First-principles data

1. Ruddlesden–Popper Li2SrNb2O7 in I4/mmm, tetragonal: LDA volume 11.5 Å³/atom; vs measured: volume 11.76 Å³/atom (diffraction)
2. Hf2GeSiO8 in I-4, tetragonal: r2SCAN volume 9.9 Å³/atom
3. SnGeSeTe in P4mm, tetragonal: PET-OMat-S (machine-learned potential) volume 28.7 Å³/atom
4. Co2AgPd in P-6m2, hexagonal, 1 + 1 superlattice: PBEsol volume 13.4 Å³/atom
5. Pt2BiSn in P-6m2, hexagonal: PBE volume 22.3 Å³/atom
6. wurtzite InSb in P63mc: PET-OMat-S (machine-learned potential) volume 36.5 Å³/atom; vs measured: InSb (F-43m): volume 33.85 Å³/atom (diffraction)
7. Fe2CoRhN in P4/mmm, 1 + 1 superlattice: SevenNet-0 (machine-learned potential) volume 11.4 Å³/atom
8. HfZr2MoC4 in Cm: optB88-vdW volume 12.9 Å³/atom
9. AgAu in P4/mmm, 3 + 3 superlattice: PBEsol volume 16.8 Å³/atom
10. HfMgZn4 in Pmma, orthorhombic, 2 + 2 superlattice: PBE volume 16.6 Å³/atom
11. HfSn3Se8 in R-3m, rhombohedral: MACE-MPA-0 (machine-learned potential) volume 28.1 Å³/atom
12. Ti4Al2BiSb in Pmmm, orthorhombic, 1 + 1 superlattice: PBE volume 18.4 Å³/atom
13. HfZrTi2Si2Ge2 in Pm, monoclinic, 2 + 2 superlattice: PET-MAD-S 1.6 (machine-learned potential) volume 16.7 Å³/atom
14. Ca3La3Pb2 in R-3m, rhombohedral, 1 + 1 superlattice: PBEsol volume 31.4 Å³/atom
15. Nb2HfCN2 in I4/mmm, tetragonal: PET-OMat-S (machine-learned potential) volume 11.5 Å³/atom
16. AlVS4 in P2/m, monoclinic: PBE+D3(BJ) volume 17.2 Å³/atom